DFT results

Crystal	Symmetry	System	Functional	Remark	top zone-centre optical mode [cm⁻¹]	experiment
tetragonal Al2GaBN4	I-42m	-	PET-OMAD-S (machine-learned potential)	without LO-TO splitting	793	-
cubic Zn2Ge	Fm-3m	fixed Zn2Si cell	WC	without LO-TO splitting	193	-
monoclinic ZnHgCd2Se4	Cm	biaxial ε∥ = +0.8%, (001) plane	Stillinger-Weber (force field)	without LO-TO splitting	301	-
tetragonal PdCoMn4Ti6	I4/mmm	-	r2SCAN	without LO-TO splitting	349	-
monoclinic Al2Ga2As3Sb	C2	-	PBEsol	without LO-TO splitting	348	-
tetragonal AgRh2MgB	P4/mmm	-	HSE06	without LO-TO splitting	580	-
tetragonal VTi2Si2	P4/mbm	under uniaxial strain of +1% in the [110] direction, other dimensions fixed	MACE-MPA-0 (machine-learned potential)	without LO-TO splitting	412	-
trigonal AlGa3N2P2	P3m1	-	PET-OMat-S (machine-learned potential)	without LO-TO splitting	574	-
orthorhombic Ru2WNbTa2	Cmmm	P = 20 GPa	r2SCAN	without LO-TO splitting	272	-
tetragonal MgCaGe	P4/nmm	-	HSE06	without LO-TO splitting	297	-
SiGe7	P-4m2	at 8 GPa	PBEsol	without LO-TO splitting	429	-
monoclinic CdZn2BeSeTe3	Pm	P = 2 GPa	r2SCAN	without LO-TO splitting	478	-
tetragonal InNaK2F6	I4/m	-	SevenNet-l3i5 (machine-learned potential)	without LO-TO splitting	474	-
trigonal RhSrKF6	P312	-	PBEsol	without LO-TO splitting	523	-
cubic AlB3N4	P-43m	P = 8 GPa	r2SCAN	without LO-TO splitting	1069	-
hexagonal diamond Si	P63/mmc	-	PBEsol	without LO-TO splitting	503	highest zone-centre phonon 516 cm⁻¹ (4-layer polytype, powder, Raman at room temperature)